Calculated properties

Rb<sub>3</sub>CoH<sub>6</sub> (space group Fm-3m) ((111) biaxial strain, ε = -1.2%) was studied in r²SCAN, where its V/N equals 15.1 A^3/atom. Within HISS, ZrRhGa (space group P-62m) is found to have a V/N of 16.5 A^3/atom. Cr3Fe (space group Cmcm) was studied in GGA-PBEsol, where its V/N equals 10.9 A^3/atom. Within vdW-DF, ClF (space group P2<sub>1</sub>/c) is found to have a V/N of 20.1 A^3/atom. Within r²SCAN, Sc<sub>4</sub>AsTe<sub>4</sub> (space group I4/m) is found to have a V/N of 27.0 A^3/atom. GaAl<sub>2</sub>C (space group R-3m) was studied in GGA-PBEsol, where its V/N equals 14.6 A^3/atom. Ni<sub>3</sub>AuInBi (space group P-6m2) was studied in HSE, where its V/N equals 16.4 A^3/atom. Co<sub>2</sub>In<sub>3</sub>Ni<sub>2</sub> (space group R3m) was studied in GGA-PBEsol, where its V/N equals 15.5 A^3/atom. Ge<sub>3</sub>Sc<sub>2</sub>Se<sub>3</sub>Te<sub>3</sub> (space group R3m) ((0001) biaxial strain, ε = +1.2%) was studied in rev-vdW-DF2, where its V/N equals 26.6 A^3/atom. CdHgSSe (space group P3m1) ((0001) biaxial strain, ε = -1.6%) was studied in Stillinger-Weber (force field), where its V/N equals 25.9 A^3/atom. Within r²SCAN, NiCuAg (space group Imma) (under 4.5 GPa pressure) is found to have a V/N of 12.7 A^3/atom. Experiment gives NbN (P63/mmc) a volume of 10.55 Å³/atom (diffraction). Within r2SCAN-L, δ′-NbN is found to have a V/N of 10.7 A^3/atom. Within r²SCAN, LaAu<sub>5</sub> (space group F-43m) is found to have a V/N of 20.4 A^3/atom. Fe<sub>8</sub>Mn<sub>3</sub>Pt<sub>2</sub>Ni<sub>3</sub> (space group Amm2) was studied in GGA-PBEsol (remark: doubtful), where its V/N equals 11.5 A^3/atom. Within r²SCAN, CaAlSbS (space group R3m) is found to have a V/N of 30.6 A^3/atom. When UGa (Cmcm) is measured, the volume is 21.03 Å³/atom (diffraction). Within r²SCAN, UGa (space group Cmmm) (started as Cmcm) (remark: doubtful) is found to have a V/N of 20.0 A^3/atom. Within GGA-PBEsol, Al<sub>6</sub>Te<sub>2</sub>S (space group C2/m) is found to have a V/N of 20.7 A^3/atom. YNiAl2 (space group Cmcm) was studied in r²SCAN, where its V/N equals 17.7 A^3/atom. Experimentally, MoNi3 (Pmmn) has a volume of 11.90 Å³/atom (diffraction). Within HSE, MoNi<sub>3</sub> (space group R-3m) is found to have a V/N of 12.4 A^3/atom. Within MACE-MPA-0 (machine-learned potential), TaW<sub>5</sub>Mo (space group Fmm2) ((001) biaxial strain, ε = -3%) is found to have a V/N of 15.8 A^3/atom. Ti<sub>3</sub>W<sub>2</sub>Rh (space group I4/mmm) (ordered I4/mmm structure with 67% unlike-atom pairs) was studied in PET-MAD-S 1.6 (machine-learned potential), where its V/N equals 15.5 A^3/atom. Within PET-OMat-S (machine-learned potential), Sr<sub>2</sub>PbB<sub>3</sub>P<sub>3</sub>O<sub>15</sub> (space group C2) (under uniaxial strain of +2% in the [100] direction) is found to have a V/N of 12.2 A^3/atom. NaSbTe2 (space group C2/c) was studied in HSE, where its V/N equals 33.3 A^3/atom. Nb3VAu2 (space group P-1) was studied in r²SCAN, where its V/N equals 16.9 A^3/atom.